Calculated properties

| Crystal | Symmetry | System | Theory | Remark | Result | observed |
|---|---|---|---|---|---|---|
| monoclinic AgO | - | - | DFT-HSE06 | - | calculated E_g 1.07 eV | band gap = 1.1 eV (upper end of a quoted experimental range) |
| Hf3SnO8 | P-1 | - | DFT-r2SCAN | - | shear modulus 84 GPa; modulus of elasticity 221 GPa | - |
| Ba8Sr7RuO2(O2)15(111) | P1 | - | DFT-r2SCAN | may be polar | E_surf 0.48 J m-2 | - |
| Ag2CuPTe4 | I-4 | interstitial Cu | the study of a defect (r2SCAN+rVV10, against HSE06's band edges) | - | defect formation energy at mid-gap under the most favorable growth conditions 0.90 eV; interstitial E_f at E_F = E_g/2 (elemental chemical potential) 0.76 eV | - |
| β-Li2BeSiO4 | - | neutral vacancy on the silicon sublattice, Si-rich | DFT-r2SCAN | - | formation enthalpy 13.97 eV | - |
| As2Se3 | R-3m | - | the study of doping limits (r2SCAN+rVV10, against HSE06's band edges) | - | upper limit of the Fermi level under n-type doping, measured down from the CBM 0.72 eV; Fermi-level limit for hole doping, measured upward from the top of the valence band 0.27 eV | - |
| Li3TlCl6 | C2/m | - | DFT-r2SCAN | - | formation energy from the elements -1.58 eV/atom | - |
| AgZn3InS5 | P1 | - | DFT-HSE06 | - | calculated minimum direct energy gap 2.40 eV; calculated E_g^SOC 2.39 eV; crystal density 4.42 g cm⁻³; decomposition energy ΔE_d (compound minus competing phases) 14 meV per atom | - |